Calculated properties

## LiF (Fm-3m), +1% isotropic strain within the (001) plane
DFT (PBE) results
mean atomic volume: 8.5 Å³ per atom
experimental value: unstrained LiF (Fm-3m): volume 8.17 Å³/atom (diffraction)

## PbSe, ultrathin sheet, uniaxially strained in-plane by +1%, normal to a shortest lattice vector
GFN1-xTB (tight binding) results
wavenumber of the lowest-lying optical phonon at the Brillouin zone centre (negative if imaginary): 41.95 1/cm

## SnSiO4 (Cmmm), -0.75% isotropic strain within the (001) plane
PET-OMat-S (machine-learned potential) results
ΔE vs. the undeformed cell: 1.379 meV/atom
mean biaxial stress (tension positive): -2.915 GPa

## alpha-Ga2O3 (R-3c), -1.5% isotropic strain within the (0001) plane
PET-MAD-S 1.6 (machine-learned potential) results
ΔE vs. the undeformed cell: 6.792 meV/atom
mean biaxial stress (tension positive): -7.631 GPa

## BiSbSe3 (R3m), external pressure of 8 GPa
r2SCAN meta-GGA results
DOS within ~0.2 eV of EF: 0.113 states/eV per atom

## TiSnS4 (Imma), -0.5% strain applied along the [001] axis
DFT (PBE) results
ΔE vs. the undeformed cell: 0.097 meV/atom
uniaxial stress σ (positive in tension): -0.211 GPa

## Ti6FeTeS (P-6)
LAK results
remark: doubtful: it includes the strain energy of another functional's geometry
formation energy per atom: -0.41 eV per atom

## VCl3 (R-3)
rSCAN results
highest spin moment of any atom: 1.765 Bohr magnetons

## cubic perovskite BaZrO3, initial space group Amm2
DFT (PBEsol) results
wavenumber of the lowest-lying optical phonon at the Brillouin zone centre (negative if imaginary): 88.59 1/cm
mean clamped-ion dielectric constant: 4.934
directionally averaged long-wavelength refractive index: 2.221
extraordinary minus ordinary refractive index: 0.000
experimental value: electronic permittivity 4

## hexagonal close-packed Li
DFT (PBEsol) results
DOS within ~0.2 eV of EF: 0.489 states/eV per atom
mean Fermi speed: 7.876 10⁵ m/s
unscreened plasma energy averaged over polarisation directions: 6.515 eV
ωp (basal plane): 6.436 eV
intraband plasma frequency ωp (E ∥ c): 6.670 eV
ρ × λ (directional average): 9.662 10⁻¹⁶ Ω m²
experimental value: Li (Im-3m): plasma energy 6.4 eV (Drude fit to optical data), plasma energy 6.4 eV (by fitting optical data)

## Ti2ZnSn (Pmmm), external pressure of 4.5 GPa
PET-OMat-S (machine-learned potential) results
mean atomic volume: 16.8 Å³ per atom

## FeCoPt2 (Cmmm)
DFT (PBEsol) results
DOS within ~0.2 eV of EF: 0.903 states/eV per atom
mean Fermi speed: 3.302 10⁵ m/s
spin polarization near EF: -59.10 %
highest spin moment of any atom: 3.087 Bohr magnetons